First-principles data

compound, space group, functional, atomic volume [Å3/atom], experimental value
ReCl3, R-3m, PBE+D3, 25.8, volume = 26.13 Å³/atom (diffraction)
wurtz-stannite Cu₂MgS₄Si, -, LAK, 19.3, "volume = 18.83 Å³/atom (293 K, diffraction)"
Mn2Al3Si3O11(OH)3, P21/m, LDA, 8.7, volume = 9.33 Å³/atom (diffraction)
calcium magnesium silicide CaMgSi, "Pnma, no. 62", PBE0, 22.8, "volume = 22.93 Å³/atom (296 K, diffraction)"
orthorhombic S₂Si, -, PBE0, 31.9, volume = 24.96 Å³/atom (diffraction)
Ba2GaSe4, P21/c, r2SCANh, 31.1, -
Th3P4-type La₃S₄, -, r2SCAN+D3, 23.6, volume = 23.52 Å³/atom (diffraction)
rock-salt TaC, Fm-3m, revPBE+D3, 10.9, volume = 11.04 Å³/atom (diffraction)
zero-dimensional perovskite Br₆Cs₄Pb, -, r2SCAN+D4, 43.0, volume = 42.84 Å³/atom (diffraction)
MnGeO3, Pbca, r²SCAN, 12.2, volume = 12.07 Å³/atom (diffraction)
FeB-type HfSi, -, optB86b-vdW, 17.0, volume = 16.97 Å³/atom (diffraction)
tin fluoride SnF₄, "I4/mmm, no. 139", BEEF-vdW, 14.9, volume = 13.01 Å³/atom (diffraction)
fcc Ir, Fm-3m, rVV10, 15.0, volume = 14.15 Å³/atom (diffraction)
orthorhombic CdCu₂GeS₄, -, BLYP, 21.8, volume = 19.85 Å³/atom (diffraction)
potassium copper indium selenide K₂CuIn₃Se₆, "C2/c, no. 15", r²SCAN, 29.4, "volume = 28.88 Å³/atom (293 K, diffraction)"
P-phase NaNbO3, Pbcm, HSEsol, 11.6, volume = 11.92 Å³/atom (diffraction)